Q: What does GGA-PBEsol give for ZrWMo intermetallic [I4mm, No. 107]?
A: The bulk elastic modulus is 201 GPa.

Task: estimate the HSE result for Al5Sn [Cmmm].
Answer: DOS near EF (about ±0.2 eV) 0.393 states/eV per atom

Q: What does HSE give for Hf2SiN [P63/mmc]?
A: The lowest optical phonon frequency at Γ (imaginary shown as negative) is 69.91 1/cm.

Q: What does GGA-PBEsol give for Pd3In2 [I4/mmm]?
A: The V/N is 16.6 A^3/atom.

Q: What does r²SCAN give for CdHg2Zn2Se5 [R3m] (+3.6% biaxial strain in the (0001) plane, other dimensions held)?
A: The nearest-neighbor distance averaged over all atoms is 2.597 Å, the shortest Se nearest-neighbour distance is 2.472 Å and the longest Se bond length in the first coordination shell is 2.704 Å.

Task: estimate the LDA result for Mn2CoPt9 intermetallic [P-3m1, No. 164] (remark: not the ground state).
Answer: DOS near EF (about ±0.4 eV) 1.100 states/eV per atom, spin polarization near the Fermi level -7.28 % and largest local spin magnetic moment μ_spin 3.521 Bohr magnetons

Task: estimate the GGA-PBEsol result for potassium aluminate (KAlO2) [P6_3/mmc, No. 194].
Answer: V/N 11.1 A^3/atom
In the lab, KAlO2 (Pbca) shows a volume of 14.35 Å³/atom (300 K, diffraction).

Task: estimate the r2SCAN+rVV10 result for Pb3Sn2S2Se3 [R3m, No. 160] (-0.5% isotropic strain within the (11-20) plane).
Answer: V/N 26.8 A^3/atom